DFT results

- BaMgB2O5 (C2), -0.5% biaxial strain in the (100) plane: PBEsol+D3(BJ) calculated bandgap energy 4.31 eV
- LiAgC₂ (P6̄m2): r2SCAN meta-GGA calculated bandgap energy 1.51 eV
- Mg₄HgO₅ (I4/m): GGA-PBEsol calculated bandgap energy 0.84 eV
- PbSiTeO₆ (P312): HSE06 hybrid DFT calculated bandgap energy 3.77 eV
- VZrTa₂Ge₂ (I4mm): HSE06 hybrid DFT calculated bandgap energy 0.00 eV
- kesterite Cu₂CdGeSe₄: DFT-LDA calculated bandgap energy 0.00 eV; vs experiment: Cu2CdGeSe4 (tetragonal stannite, I-42m): band gap = 1.2 eV (single crystal, 300 K, optical absorption)
- Sn₂PbSi (P3m1), pressure: 4.5 GPa: HSE06 hybrid DFT calculated bandgap energy 0.00 eV
- beta1-Ni₃Si: DFT-LDA calculated bandgap energy 0.00 eV; vs experiment: band gap = 0 eV (metallic, no gap)
- Cu₂In (Cmcm), under biaxial strain of +1.5% in the (001) plane, other dimensions fixed: WC calculated bandgap energy 0.00 eV
- Ag₄CdN₂ (R3̄m): HSE06 hybrid DFT calculated bandgap energy 0.00 eV
- ilmenite-type MgGeO₃, uniaxially strained by -2% along [0001]: r2SCAN0 calculated bandgap energy 7.20 eV; vs experiment: unstrained MgGeO3 (Pbca): optical gap = 5.68 eV (polycrystal, 295 K, diffuse reflectance)
- KTlS₃ (Cmc2₁): HSE06 hybrid DFT calculated bandgap energy 1.77 eV